DFT results

[perturbation theory (r2SCAN)] Tl4SrTe3 (space group I4/mcm), temperature: 600, bands: hse06, carriers: holes, doping: 19: clamped-ion permittivity ε_∞ used for AMSET transport calculations = 13.5
[DFT-r2SCAN] Pb3Th5O4 (space group P4/mmm), (104) slab: surface energy σ = 0.8 J/m2
[vdW-DF-cx] PbPtSe3 (space group Pnma): volume per atom = 23 Å³ per atom
[DFT-r2SCAN] KNbO2F2 (space group Ama2), (010) slab: surface energy σ = 0.3 J/m2
[DFT-r2SCAN] AuGaO2 (space group R-3m): G-modulus = 60 GPa, E-modulus = 162 GPa
[DFT-r2SCAN] KIrAs (space group P4/nmm): heat of formation = -0.5 eV atom⁻¹
[DFT-HSE06] palladium diselenide (space group C2/c): volume per atom = 21 Å³ per atom [measured: PdSe2 (Pbca): volume = 21.20 Å³/atom (diffraction)]
[DFT-HSE06] Zn3BeSe4 (space group R3m): computed bandgap = 2.8 eV
[r2SCAN+U] NiHfO3 (space group R-3): crystal density = 8.37 g cm⁻³, formation energy with respect to competing phases = 112 meV per atom
[G0W0 from r2SCAN (with r2SCAN's spin-orbit coupling added)] 1T-hafnium diselenide (space group P-3m1): computed direct QP gap (G₀W₀+SOC) = 2.12 eV, computed energy difference between the lowest direct and fundamental quasiparticle gaps (G₀W₀ including spin–orbit coupling) = 1.06 eV
[DFT-r2SCAN] LiCu2Si (space group Fm-3m): difference in %R between polarizations (λ = 633 nm) = 0 points, red-green coordinate a* minus yellow-blue coordinate b* = 61
[DFT-r2SCAN] La3Ag (space group P4/mmm): bulk modulus B_0 = 29 GPa
[DFT-r2SCAN] BiBO (space group P2_1), no spin: heat of formation = -2.3 eV atom⁻¹
[DFT-r2SCAN] Sr2LaO3 (space group Immm), (150) slab: electron work function = 2.8 eV
[Boltzmann equation in r2SCAN] SiB4O8 (space group Pba2), temperature: 300: isotropic average of the lattice thermal conductivity at room temperature at the r2SCAN level = 49.9 W/mK, 300 K lattice thermal conductivity (LTC) in the lowest-κ direction from r2SCAN Boltzmann transport calculations = 46.85 W/mK, ratio of largest to smallest principal lattice thermal conductivity at room temperature from the phonon Boltzmann equation at the r²SCAN level = 1.14, mean relative phonon linewidth at room temperature (BTE, r2SCAN) = 0.41 %, relative coherence contribution to the lattice thermal conductivity at room temperature (BTE, r2SCAN) = 0.93 %
[DFT-r2SCAN] Zr4RhN2 (space group I4/mmm): net magnetic moment μ = 0.0 μ_B/atom